First-principles data

crystal & space group & method & result & measured \\
\hline
TiNb$_6$Mo$_3$ & P2$_1$/m, #11 & r²SCAN & V$_{zz}$(Ti) 0.51 ×10²¹ V/m²; η$_Q$(Ti) 0.47; Ti NQCC (absolute value) 3.05 MHz; highest ν$_{NQR}$(Ti) 0.639 MHz & - \\
NaPtIn$_5$ & P4/mmm, #123 & r²SCAN & Pt 5d electron count per atom (filled states) 9.0; barycentre of the filled part of the Pt 5d band referenced to the Fermi energy -3.66 eV; In 5s electron count per atom (filled states) 1.2; barycentre of the filled part of the In 5s band referenced to the Fermi energy -5.46 eV; In 5p electron count per atom (filled states) 2.0; barycentre of the filled part of the In 5p band referenced to the Fermi energy -3.39 eV & - \\
cupric oxide & P4$_2$/mmc, #131 & r²SCAN & shear modulus 29.5 GPa; Young's modulus E 83.6 GPa; Poisson's ratio 0.42; density 6.14 g/cm^3; K 159 GPa; elastic anisotropy (universal index) 15 & CuO (C2/c): shear modulus = 47 GPa (polycrystal, measured elastic data extrapolated to full density), Young's modulus = 125 GPa (polycrystal, measured elastic data extrapolated to full density), Poisson's ratio = 0.31 (polycrystal, measured elastic data extrapolated to full density); CuO (tenorite, C2/c): density = 6.4 g/cm³ \\
Ba$_2$Fe$_2$AlF$_{11}$ & P3$_2$, #145 & r2SCAN+U & m$_e$* (DOS) 5.1 m_0; effective conduction band density of states (300 K) 2.9e+20 cm⁻³; energy offset of the next same-spin conduction band 0.03 eV; spin splitting between the conduction band edges 0.05 eV; valence band DOS mass 16 m_0; N$_v$ at 300 K 1.6e+21 cm⁻³ & - \\
Mn$_5$VO$_{12}$ & C2/m, #12 & HSE06 & largest absolute integrated magnetization in any Mn atomic sphere 2.71 μB; largest absolute integrated magnetization in any V atomic sphere 0.81 μB & - \\
PtSeBr2 & P-1 & r2SCAN+rVV10 shifted to the HSE06 gap & refractive index at 32° from [001] at a wavelength of 589 nm 3.13; n(589 nm) at 50° from the a axis 3.38; n(589 nm) at 58° from the a axis 4.44 & - \\
AlAs$_3$O$_9$ & Cc, #9 & r2SCAN shifted to the HSE06 gap & lowest photon energy with direct absorption coefficient α$_{dir}$ ≥ 1 μm⁻¹ 5.47 eV; calculated excess of the optical onset over the energy gap 0.53 eV; lowest photon energy with direct absorption coefficient α$_{dir}$ ≥ 10 μm⁻¹ 6.03 eV; α at 589 nm (direct transitions only) 0.00 per μm; theoretical maximum power conversion efficiency of a 0.5 μm thick solar cell from direct absorption 0.0 % & - \\
Rb$_2$SrNpS$_4$ & P2/m, #10 & r2SCAN+rVV10 & V/N 29 Å³/atom & - \\
Ni$_7$Ga & Fm$\bar{3}$m, #225 & r²SCAN & imaginary part of the interband dielectric function at 0.5 eV 117; imaginary part of the interband dielectric function at 0.75 eV 70; imaginary part of the interband dielectric function at 1 eV 46; imaginary part of the interband dielectric function at 1.25 eV 34; imaginary part of the interband dielectric function at 1.5 eV 24; imaginary part of the interband dielectric function at 2 eV 17 & - \\
RbLiPaCl$_6$ & P$\bar{3}$1c, #163 & r2SCAN+rVV10 & total magnetic moment per atom 0.1 μ_B/atom & - \\
Ca$_3$Cr$_3$(PO$_4$)$_4$ & P$\bar{1}$, #2 & r2SCAN+U & m$_e$* (DOS) 15 m_0; effective conduction band density of states (300 K) 1.4e+21 cm⁻³; energy offset of the next same-spin conduction band 0.00 eV; spin splitting between the conduction band edges 0.03 eV; hole mass 13 m_0; valence band DOS mass 9.2 m_0 & - \\
Sr6TiRu2O12 & C2/m & r²SCAN & shear modulus 78.8 GPa; Young's modulus E 199 GPa; Poisson's ratio 0.27; density 5.61 g/cm^3; K 142 GPa; elastic anisotropy (universal index) 0.20 & - \\